## cubic La2O3
BLYP results
enthalpy of formation: -3.60 eV/atom
observed: La2O3 (A-type (hexagonal), P-3m1): formation enthalpy = -1793 kJ/mol (298.15 K, combustion calorimetry)

## alpha-As2Te3 (#12)
HSEsol results
enthalpy of formation: -0.01 eV/atom
observed: formation enthalpy = -38 kJ/mol

## Rh2GdSi2 (#139)
DFT-LDA results
enthalpy of formation: -1.18 eV/atom

## Bi3CsSe5 (#62)
revPBE results
enthalpy of formation: -0.56 eV/atom

## Eu3In2P4 (Pnnm)
r2SCANh results
enthalpy of formation: -1.05 eV/atom

## IrS2 (#62)
MS2 results
enthalpy of formation: -0.35 eV/atom
observed: formation enthalpy = -133 kJ/mol, or -0.45949 eV/atom (298 K)

## cubic Laves phase Ir2Y
PET-OMATPES (a learned potential that was trained on r2SCAN), at its own relaxed structure and not DFT's results
enthalpy of formation: -0.88 eV/atom
observed: formation enthalpy = -178.2 kJ/mol (powder, direct synthesis calorimetry at 1473 K)

## AlB2-type MnB2 (P6/mmm)
r2SCAN meta-GGA results
enthalpy of formation: -0.34 eV/atom
observed: formation enthalpy = -94.2 kJ/mol (298 K)

## barite-type KClO4
r2SCAN meta-GGA results
enthalpy of formation: -0.74 eV/atom
observed: formation enthalpy = -435.5 kJ/mol (298 K)

## AgCs2F4 (#64)
optB86b-vdW results
enthalpy of formation: -2.24 eV/atom

## rhombohedral CsGeI3
LAK results
enthalpy of formation: -0.88 eV/atom

## CeMoO4Cl (Pc)
vdW-DF3-opt2 results
enthalpy of formation: -2.65 eV/atom

## monoclinic Ga2O3
MS2 results
enthalpy of formation: -1.89 eV/atom
observed: formation enthalpy = -1080 kJ/mol (298 K)

## trirutile CoSb2O6
HSE06, corrected for spin-orbit coupling results
enthalpy of formation: -1.47 eV/atom

## B1 YSb
rev-vdW-DF2 results
enthalpy of formation: -1.22 eV/atom
observed: formation enthalpy = -53 kcal/mol (NaCl type)

## marcasite-type RuSb2 (#58)
r2SCAN+D4 results
enthalpy of formation: -0.30 eV/atom
observed: formation enthalpy = -50.39 kJ/mol (powder, high-temperature direct synthesis calorimetry)